Calculated properties

When YHfTaO6 [P-31c] is calculated with LDA, the atomic volume is 12.7 Å³/atom.

When Y2CuAgO4 [P-6m2, #187] is calculated with WC, the hole effective mass (harmonic mean over directions) is 4.614 m_0.

We ran HSE06 on Sc3Hf2ZrIr6 [Cmmm, #65] and found that its E_form is -1.12 eV atom⁻¹.

When NbOBr2I [C2] is calculated with evGW0@r2SCAN, the calculated VBM–CBM gap is 2.87 eV.

We ran r2SCAN+rVV10 on IrGa [P63/mmc, #194] and found that its E_form is -0.22 eV atom⁻¹. When IrGa (Pm-3m) is measured, the formation enthalpy is -86.6 kJ/mol, or -0.449 eV per atom (give or take 0.019, by direct synthesis calorimetry).

When Ti3WCu2 [P4/mmm, #123] is calculated with TM, the density of states within about 0.2 eV of the Fermi energy is 1.225 states/eV per atom.

We ran HSE06 on Ba4Hg2AsP3 [P1, #1] (P1-ordered, unlike-pair fraction 38%) and found that its theoretical density is 5.969 g/cm^3, its average nearest-neighbor distance is 2.882 Å, its a-axis lattice constant is 9.007 Å, its unit cell dimension b is 8.949 Å and its length of lattice vector c is 9.161 Å.

We ran GGA-PBEsol on Hf4CAs [I41md, #109] and found that its E_form is -0.52 eV atom⁻¹.

When AlBAs2 [R3m, #160] is calculated with PET-MAD-S 1.6 (machine-learned potential), the B_0 is 92 GPa.

When LiLuNiSi [F-43m, #216] is calculated with LDA, the conduction-band effective mass is 0.70 m_0.

We ran LDA on SnGe4Se3Te2 [I4mm] and found that its atomic volume is 24.3 Å³/atom.

When Fe2Se3O12 [P21/c] is calculated with HISS (remark: not the ground state), the atomic volume is 13.6 Å³/atom.

We ran r²SCAN on Zr2AgNi3In2 [P-4m2, #115] and found that its B_0 is 141 GPa.

We ran r²SCAN on Cr2Hf2C3 [R3m] (+1% biaxial strain in the (10-10) plane) and found that its E_strain is 2.726 meV/atom and its average in-plane stress (σ_xx + σ_yy)/2 (tensile > 0) is 3.827 GPa.

When AuHg2AlS4 [I-42m, #121] is calculated with HSE06, the theoretical density is 6.696 g/cm^3, the average nearest-neighbor distance is 2.375 Å, the a-axis lattice constant is 5.761 Å, the length of lattice vector c is 11.26 Å and the mean bond length between the Au site and its 4 nearest neighbours is 2.537 Å.

When Sr2Hg3ZnGa4 [P-4m2, #115] is calculated with PET-OMat-S (machine-learned potential), the atomic volume is 24.1 Å³/atom.